compound	symmetry	case	method	calculated smallest direct gap [eV]	experimental value
Ba2SnTiO6	P4/mmm	-	PBEsol0	4.783	-
Sr2ZrTiO6	P4/mmm	-	PBE0	4.674	-
GeSi3	R3m	-	r²SCAN+rVV10	1.454	-
ordered Al0.25Ga0.75N	Pmm2	-	HSE06@PBE	2.955	Al0.25Ga0.75N (alloy, P63mc): band gap = 3.95 eV (film, 106 nm, 300 K, spectroscopic ellipsometry)
Li2NbBiO6	R3	(0001) plane strained biaxially by +2.4%	HSE06@PBE	2.756	-
wurtzite ZnO	P63mc	-2% uniaxial strain along [1-100]	PBE+U	1.486	unstrained ZnO (wurtzite, P63mc): band gap = 3.2 eV
NaLiS2	P3m1	-1.5% biaxial strain in the (0001) plane	WC	1.017	-
ordered AlSe0.5S0.5	P-6m2	lattice fixed to that of Ga2SeS	HSE06@PBE	2.876	-
cubic CdSe	F-43m	uniaxially strained by +1% along [110], zero transverse strain	DFT (r2SCAN)	1.101	unstrained CdSe (zincblende, F-43m): band gap = 1.7 eV (300 K)
InAlO3	R3c	-	DFT-PBEsol	2.425	-
MgZnO2	P3m1	+1.5% biaxial strain in the (0001) plane	DFT-PBEsol	1.683	MgZnO2 (alloy, P63mc): band gap = 4.5 eV (film)
Ca2LaTaO6	Pmm2	lattice fixed to that of Pb2LaTaO6	DFT-PBEsol	2.471	-